First-principles data

## BiO(IO3) in Pca21
vdW-DF-cx results
mean atomic volume: 14.7 A^3/atom
measured: volume 14.96 Å³/atom (296 K, diffraction)

## AuBe5-type ZrNi5 in F-43m
r2SCAN results
ΔH_f: -0.30 eV/atom
measured: formation enthalpy -210 kJ/mol

## tetragonal Ba2Cu3O4Cl2 in I4/mmm
r²SCAN0 results
local spin moment on Cu: 0.76 μB
measured: ordered moment 0.58 μB (for Cu, 5 K, neutron powder diffraction)

## monoclinic Pb3BiV3O12 in Cc
r²SCAN+D3 results
ΔH_f: -2.10 eV/atom

## monoclinic Bi2MoO6 in P2_1/c
PBE+U results
mean atomic volume: 15.8 A^3/atom
measured: Bi2MoO6 (Pca21): volume 13.64 Å³/atom (diffraction)

## SrB6 in Pm-3m
BEEF-vdW results
mean atomic volume: 10.6 A^3/atom

## Pb3(B3O7)(NO3) in Pnma
rev-vdW-DF2 results
mean atomic volume: 13.7 A^3/atom
measured: volume 13.46 Å³/atom (293 K, diffraction)

## NaH in Fm-3m
MS2 results
a: 4.770 Å
measured: a = 4.89 Å (rock salt)

## hexagonal tungsten carbide
r²SCAN+D4 results
elastic modulus C33: 1011 GPa
elastic modulus C44: 320 GPa
elastic modulus C66: 250 GPa
measured: C33 972 GPa (single crystal, ultrasonic pulse-echo), C44 328 GPa (single crystal, ultrasonic pulse-echo)

## tetragonal AuI (gold(I) iodide) in P4_2/ncm
BLYP results
remark: it relaxed far from the starting structure
ΔH_f: -0.23 eV/atom
measured: formation enthalpy 0.2 kcal/mol (298 K)

## monoclinic LiN3 (lithium azide) in C2/m
PBE results
a: 5.697 Å
lattice parameter b: 3.363 Å
c lattice constant: 5.012 Å
∠(a, c): 108.13 deg
measured: a = 5.627, b = 3.319, c = 4.979 Å (on the paper's own axes)

## rhombohedral Ag5IO6 (silver orthoperiodate) in R-3c, on the r2SCAN structure
HSE06 results
computed lowest direct bandgap: 1.18 eV
measured: band gap 1.4 eV (optical)

## tetragonal Na5Al3F14 in P4/mnc
BEEF-vdW, with its ensemble's spread results
ΔH_f: -3.36 eV/atom
measured: formation enthalpy -3.5716 eV/atom (chiolite, single crystal, 298.15 K, solid-electrolyte emf)

## hexagonal Co2Al5 in P6_3/mmc
LDA results
local spin moment on Co: 0.00 μB

## CsCl-type PdAl
r²SCAN0 results
a: 3.036 Å
measured: a = 3.036 Å (CsCl type, high-temperature form)

## rhombohedral LiBaB9O15 in R-3c, on the r2SCAN structure
LC-ωPBE results
computed lowest direct bandgap: 13.05 eV

## K2Zn(CN)4 in Fd-3m
PBE results
isotropic modulus of rigidity: 4.70 GPa
tensile modulus (isotropic): 12.9 GPa
ν (polycrystalline): 0.370
elastic modulus C11: 24.4 GPa
elastic modulus C12: 12.5 GPa
elastic modulus C13: 12.5 GPa

## tetragonal potassium hydrogen difluoride
r²SCAN+rVV10 results
computed VBM–CBM gap: 8.01 eV

## orthorhombic GdSi (gadolinium monosilicide) in Pnma
AM05 results
mean atomic volume: 21.6 A^3/atom
measured: volume 22.12 Å³/atom (diffraction)

## tetragonal Heusler Rh2FeSn
r²SCAN+D3 results
mean atomic volume: 14.7 A^3/atom

## alpha-strontium metatantalate
HSEsol results
ΔH_f: -3.20 eV/atom

## SbSeI in Pnma
PET-OMat, harmonic, on a structure that the potential relaxed and DFT didn't results
remark: without LO-TO splitting
highest optical phonon frequency at Γ: 211 1/cm
measured: SbSeI (Pnma): highest zone-centre phonon 207 cm⁻¹ (film, Raman)

## Td-tungsten ditelluride
PBE0 results
net magnetic moment μ: 0.00 Bohr magnetons per atom

## monoclinic strontium aluminate
r²SCAN0 results
computed lowest direct bandgap: 7.22 eV
measured: band gap 6.5 eV